Computed values

Crystal & Space group & Theory & Volume [Å³ per atom] & experimental value \\
\hline
Li2BaIrBr8 & P2/m & r2SCAN+rVV10 & 27.7 & - \\
SrCa2Cu6 & P6/mmm & DFT (r2SCAN) & 20.2 & - \\
Pt2CoAl & I4/mmm & DFT (r2SCAN) & 13.8 & - \\
Ca2Mg4Zn & R-3m & DFT (r2SCAN) & 25.3 & - \\
Ra2BiIrO6 & Fm-3m & DFT (r2SCAN) & 15.8 & - \\
Y4RuZn & F-43m & DFT (r2SCAN) & 25.2 & - \\
Y10In3Te3 & P-62m & DFT (r2SCAN) & 28.2 & - \\
AgBiO2 & C2/m & DFT (r2SCAN) & 18.5 & - \\
Na3Sr2PaS6 & C2/m & r2SCAN+rVV10 & 24.4 & - \\
Rb2NaAsF6 & Fm-3m & DFT (r2SCAN) & 16.1 & - \\
Ti5TaSn2 & P-4m2 & DFT (r2SCAN) & 18.2 & - \\
In2HfSe3 & P21/m & r2SCAN+rVV10 & 26.9 & - \\
Cu4Zn2Ga3 & C2/m & DFT (r2SCAN) & 14.3 & - \\
Mn2C & P-31m & DFT (r2SCAN) & 10.4 & - \\
Rb2NaTiCl6 & Immm & r2SCAN+U+rVV10 & 26.4 & - \\
Eu2AmTaO6 & P21/c & DFT (r2SCAN) & 14.5 & - \\
ThB12H12 & Cc & DFT (r2SCAN) & 9.9 & - \\
Ce2FeO5 & Pnma & r2SCAN+U & 14.5 & - \\
Sc4SbP2 & Cmcm & DFT (r2SCAN) & 21.4 & - \\
K2CuVTe4 & Fddd & r2SCAN+rVV10 & 32.5 & - \\
Fe & R-3m & DFT (r2SCAN) & 12.2 & Fe (Im-3m): volume 11.64 Å³/atom (10 K, diffraction) \\
Ba2PdPuO6 & R-3 & r2SCAN+U & 14.8 & - \\
BaV(BO3)2 & R-3 & r2SCAN+U & 11.8 & - \\
CoMnFeO4 & P4122 & r2SCAN+U & 10.8 & - \\